MACE-MPA-0 (machine-learned potential) predicts that YSc₄ in I4/mmm has an atomic volume of 26.2 Å^3/atom.
HSE gives CaSn2Se3 in Immm an atomic volume of 27.2 Å^3/atom.
r²SCAN predicts that Zr₃N₄ in C2/m (remark: doubtful: two programs disagree under PBEsol) has an atomic volume of 13.6 Å^3/atom. Experimentally, Zr3N4 (I-43d) has a volume of 10.94 Å³/atom (diffraction).
MACE-MPA-0 (machine-learned potential) predicts that Zr2In2N in R-3m has an atomic volume of 19.4 Å^3/atom.